Computed values

When TiTaRu2 in P2/m is calculated with PBEsol (remark: doubtful: it includes the strain energy of another functional's geometry), the formation energy per atom is -0.15 eV atom⁻¹.

We ran SCAN on GeW<sub>2</sub> in I4/mmm and found that its N(E) within ~0.2 eV of E<sub>F</sub> is 0.777 states/eV per atom and its average electron speed at the Fermi level is 4.557 10⁵ m/s.

When a 2D sheet of PbPSe<sub>3</sub> is calculated with HSE06@PBE, the valence band maximum below the vacuum level is 5.90 eV.

We ran PBE+rVV10L on manganese telluride in P6<sub>3</sub>/mmc (+1.5% biaxial strain in the (11-20) plane) and found that its magnetic moment per atom is 0.00 μ_B/atom.

When NiAs-type titanium monoantimonide is calculated with PBEsol, the lowest zone-center optical phonon frequency (negative if imaginary) is 143.6 1/cm.

We ran MACE-MPA-0 (machine-learned potential) on CuCo<sub>7</sub> in C2/m (remark: without LO-TO splitting) and found that its highest optical phonon frequency at Γ is 244 1/cm.

We ran LAK on Ga<sub>5</sub>AsSb<sub>4</sub> in P4/mmm and found that its N(E) within ~0.2 eV of E<sub>F</sub> is 0.435 states/eV per atom.

We ran B3LYP on InAgBr<sub>2</sub> in P-3m1 (+3% biaxial strain in the (0001) plane) and found that its calculated min. direct gap is 2.825 eV.

When cristobalite-type boron phosphate is calculated with LDA, the second-order elastic constant C<sub>33</sub> is 173.9 GPa, the second-order elastic constant C<sub>44</sub> is 69.06 GPa, the Poisson's ratio (Voigt–Reuss–Hill average) is 0.124, the longitudinal sound velocity v<sub>l</sub> (polycrystalline) is 7.085 km/s, the transverse acoustic velocity v<sub>T</sub> in polycrystalline form is 4.642 km/s and the elastic Debye temperature θ<sub>D</sub> is 699.6 K.

When B11 AgTi in P4/nmm (at 1.5 GPa) is calculated with LDA (remark: doubtful), the N(E) within ~0.2 eV of E<sub>F</sub> is 0.514 states/eV per atom and the average electron speed at the Fermi level is 3.487 10⁵ m/s.

We ran PBE on rock-salt chromium monocarbide and found that its N(E) within ~0.4 eV of E<sub>F</sub> is 1.045 states/eV per atom.

When PbAu<sub>2</sub>S<sub>3</sub> in Cc (on the lattice of Au2SnS3) is calculated with HSE06@PBE, the calculated band gap is 1.02 eV.

When TiTa2NbO8 in Cmmm is calculated with r2SCAN, the N(E) within ~0.4 eV of E<sub>F</sub> is 0.529 states/eV per atom.

When Mn<sub>6</sub>Mg<sub>4</sub>O<sub>13</sub> in I-43m is calculated with r2SCAN, the largest atomic spin magnetic moment is 3.720 Bohr magnetons.

When half-Heusler SnPtMn in F-43m (+2% biaxial strain in the (111) plane, other dimensions held) is calculated with PBE, the N(E) within ~0.2 eV of E<sub>F</sub> is 0.636 states/eV per atom, the average electron speed at the Fermi level is 5.195 10⁵ m/s, the spin polarization P close to the Fermi level is -23.67 % and the largest atomic spin magnetic moment is 3.744 Bohr magnetons. Experimentally, unstrained SnPtMn (cubic half-Heusler, F-43m) has an ordered moment of 3.52 μB (for Mn, 2 K, powder neutron diffraction).

We ran PBE+D3(BJ) on Cs2RbI3 in I4/mmm and found that its calculated min. direct gap is 3.807 eV.